compound & space group & case & method & remark & result & experiment \\
\hline
orthorhombic titanium tritelluride & Cmcm & - & r2SCAN+D3(BJ) & - & V/N 27.4 Å^3/atom & - \\
2H-aluminum monophosphide & - & - & DFT (PBEsol) & - & V/N 20.4 Å^3/atom & - \\
orthorhombic Sr$_{4}$NiPtCu$_{2}$P$_{4}$ & Imm2 & biaxially strained by +1% in the (001) plane & HSE06 hybrid DFT & - & ΔE vs. the undeformed cell 1.881 meV per atom; average in-plane normal stress (+ tensile, − compressive) 1.452 GPa & - \\
rhombohedral CuGaW$_{2}$O$_{6}$ & R3 & biaxially strained by +1.6% in the (0001) plane & DFT (PBEsol) & - & V/N 10.6 Å^3/atom & - \\
monoclinic InGaAlP$_{3}$ & Cm & at the lattice parameters of InGaAlAs$_{3}$ & DSH & - & theoretical band-gap energy 1.84 eV & - \\
rhombohedral Ca$_{2}$Rh$_{3}$Cd & R$\bar{3}$m & - & HSE06 hybrid DFT & - & B$_{0}$ 105 GPa & - \\
orthorhombic TaW$_{3}$Mo$_{4}$ & Pmmm & - & AM05 & - & average DOS within approximately ±0.2 eV of the Fermi level 0.526 states/eV per atom & - \\
zinc-blende ZnS & - & uniaxial strain ε = +2% along [110] & WC & - & V/N 19.8 Å^3/atom & unstrained ZnS (F-43m): volume 20.51 Å³/atom (diffraction) \\
cubic SrMgAlNbO$_{6}$ & F$\bar{4}$3m & - & DFT (PBEsol) & - & average ε$_{∞}$ 4.715; strong-absorption onset (α = 10 μm⁻¹) 3.697 eV; reflectance at 589 nm 17.07 %; refractive index at a wavelength of 589 nm 2.408; absorption index k at 589 nm 0.000; refractive index at a wavelength of 193 nm 1.592 & - \\
monoclinic Ba$_{2}$CdO$_{3}$ & C2/c & at the lattice parameters of Ba$_{2}$ZnO$_{3}$ & HSE06 hybrid DFT & - & theoretical band-gap energy 3.75 eV & - \\
orthorhombic Zr$_{6}$Ag$_{3}$Al$_{2}$In & Cmmm & - & AM05 & - & average DOS within approximately ±0.4 eV of the Fermi level 0.776 states/eV per atom & - \\
tetragonal SrClI & P4/nmm & - & PET-MAD-S 1.6 (machine-learned potential) & - & ΔE$_{f}$ -2.51 eV/atom & - \\
YAuSn & P63mc & - & WC & - & average DOS within approximately ±0.2 eV of the Fermi level 0.203 states/eV per atom & - \\
cubic HfTa$_{2}$O$_{7}$ & Pa$\bar{3}$ & - & DFT (PBEsol) & - & B$_{0}$ 56 GPa & - \\
tetragonal ordered Cd$_{0.5}$Hg$_{0.25}$Zn$_{0.25}$Se & I$\bar{4}$ & - & Stillinger-Weber (force field) & - & B$_{0}$ 57 GPa & - \\
cubic indium mononitride & F$\bar{4}$3m & biaxially strained by +1.6% in the (001) plane & AM05 & - & ΔE vs. the undeformed cell 3.190 meV per atom; average in-plane normal stress (+ tensile, − compressive) 1.934 GPa & - \\
cubic Mo$_{6}$GaGe & Pm$\bar{3}$ & - & vdW-DF2 & doubtful: it includes the strain energy of another functional's geometry & ΔE$_{f}$ 0.10 eV/atom & - \\
monoclinic CaPbSn$_{2}$Te$_{4}$ & P2/m & - & DFT (PBEsol) & without LO-TO splitting & highest Γ-point phonon frequency 168 cm⁻¹ & - \\
tetragonal YInCu & I4mm & - & HSE06 hybrid DFT & - & B$_{0}$ 67 GPa & - \\
α-germanium(II) telluride & R3m & at 2 GPa & PET-MAD-S 1.6 (machine-learned potential) & - & V/N 26.3 Å^3/atom & GeTe (Fm-3m) at ambient pressure: volume 26.81 Å³/atom (diffraction) \\
tetragonal CuTiP$_{2}$ & P4/nmm & - & DFT (PBEsol) & - & V/N 13.2 Å^3/atom & - \\
monoclinic ordered Sn$_{0.5}$Ge$_{0.5}$TiO$_{3}$ & Pm & - & rVV10 & - & directionally averaged hole effective mass (harmonic mean) 2.514 m₀; ω$_{max}$(Γ) of the simulation cell 763.9 cm⁻¹ & - \\
tetragonal Ga$_{4}$Pb & I4/m & - & r2SCAN meta-GGA & - & theoretical density 7.781 g/cm^3; mean nearest-neighbour distance 2.901 angstrom; cell parameter a 8.044 angstrom; unit-cell parameter c 3.207 angstrom; average Ga-site bond length (12 nearest neighbors) 3.066 angstrom & - \\
orthorhombic YPd & Cmcm & - & SCAN+rVV10 & - & average DOS within approximately ±0.2 eV of the Fermi level 0.654 states/eV per atom; Fermi-surface average of v$_{F}$ 4.854 10⁵ m/s & - \\
rhombohedral Nb$_{2}$AuC & R$\bar{3}$m & biaxially strained by +1% in the (10$\bar{1}$0) plane & DFT (PBEsol) & without LO-TO splitting & highest Γ-point phonon frequency 669 cm⁻¹ & - \\
InAl3N3Sb & P3m1 & - & HSE06 hybrid DFT & - & V/N 15.7 Å^3/atom & - \\
nine-layer rhombohedral barium ruthenium trioxide & - & uniaxial strain ε = +1.6% along [0001] & r2SCAN meta-GGA & - & ⟨ε$_{⊥}$⟩ -0.423 % & - \\
tetragonal Hg$_{2}$BC$_{2}$ & I4/mmm & - & DFT (PBEsol) & - & ΔE$_{f}$ 1.26 eV/atom & - \\
In2Ga3As5 & I-4m2 & - & r2SCAN meta-GGA & - & V/N 25.0 Å^3/atom & - \\
GaAl4N5 & R3m & at 8 GPa & r2SCAN meta-GGA & - & Tr(κ$_{L}$)/3 at 300 K 165.7 W m⁻¹ K⁻¹; lattice thermal conductivity perpendicular to the c axis at 300 K 211.1 W m⁻¹ K⁻¹; mean κ$_{lat}$ of the monoisotopic crystal at T = 300 K 172.7 W m⁻¹ K⁻¹ & - \\
tetragonal Ta$_{2}$NbMo$_{3}$ & P4/mmm & - & r2SCAN meta-GGA & - & cell parameter a 3.216 angstrom; unit-cell parameter c 9.650 angstrom; theoretical density 12.36 g/cm^3; mean nearest-neighbour distance 2.784 angstrom & - \\
Zn2Al2Se5 & P-3m1 & - & HSE06+D3 & - & theoretical E$_{g}$^dir 1.487 eV & - \\